First-principles data

According to HSE06@PBE, the (11-20) face of PbSnSSe (space group R3m) (t<sub>film</sub> = 4.2 Å) has a calculated smallest direct gap of 2.017 eV.

At the HSE06@PBE level, the (110) face of cubic gallium(III) nitride (t<sub>film</sub> = 6.4 Å) shows a calculated smallest direct gap of 2.909 eV. In the lab, bulk GaN (zincblende, F-43m) shows a band gap of 3.3 eV (low temperature).

According to HSE06@PBE, magnesium silicon arsenide (MgSiAs<sub>2</sub>) (space group Pna2<sub>1</sub>) has a calculated smallest direct gap of 2.231 eV. When MgSiAs2 (I-42d) is measured, the optical gap is 1.83 eV (at an unstated temperature).

According to HSE06@PBE, the (11-20) face of Al<sub>2</sub>PAs (space group P3m1) (t<sub>film</sub> = 11.8 Å) has a calculated smallest direct gap of 2.311 eV.

At the r²SCAN level, the (010) face of MgCd<sub>2</sub>SeTe<sub>2</sub> (space group Cm) (t<sub>film</sub> = 9.0 Å) shows a calculated smallest direct gap of 2.253 eV.

At the MS2 level, orthorhombic SiP (space group Cmc21) shows a calculated smallest direct gap of 1.508 eV. Experimentally, it has a band gap of 1.71 eV.

At the HSE06 level, BeTe (space group F-43m) shows a calculated smallest direct gap of 4.478 eV. Measurements on it find a smallest direct gap of 4.1 eV (298 K).

According to r²SCAN, the (010) surface of SnGe5 (space group Imm2) (18.5 Å film, hydrogen-capped) has a calculated smallest direct gap of 0.543 eV.

According to PBE+D3, rutile stannic oxide (space group P4<sub>2</sub>/mnm) has a calculated smallest direct gap of 0.327 eV. When SnO2 (P42/mnm) is measured, the band gap is 3.6 eV (bulk).

According to GLLB-SC, the (010) surface of GeSiN2O (space group Cc) (11.4 Å film) has a calculated smallest direct gap of 4.554 eV.

According to HSE06@PBE, the (0001) face of hexagonal germanium oxide (t<sub>film</sub> = 9.5 Å) has a calculated smallest direct gap of 5.465 eV. When bulk GeO2 (hexagonal, quartz type, P3121) is measured, the band gap is 6.6 eV.

At the HSE06@PBE level, SnPtSSe<sub>3</sub> (space group C2/m) shows a calculated smallest direct gap of 1.309 eV.